SevenNet-l3i5 (machine-learned potential) gives LiZrNbAg in Pmm2 (remark: without LO-TO splitting) a highest phonon wavenumber at q = 0 (without LO–TO splitting) of 390 cm⁻¹.
MACE-MPA-0 (machine-learned potential) predicts that V2MnCrO8 in C2/m (-1% biaxial strain in the (001) plane) has a strain-induced change in total energy of 1.486 meV atom⁻¹ and an average in-plane stress (tensile positive) of -1.870 GPa.
Measurements on BaZrO3 (Pm-3m) find a volume of 14.73 Å³/atom (diffraction). DFT (PBE) predicts that cubic barium zirconate in Pm-3m has an atomic volume of 15.1 Å^3/atom.
DFT (PBE) gives ordered Ga0.5In0.5P0.5Sb0.5 in Pmm2 (-1% biaxial strain in the (001) plane) (remark: without LO-TO splitting) a highest phonon wavenumber at q = 0 (without LO–TO splitting) of 293 cm⁻¹.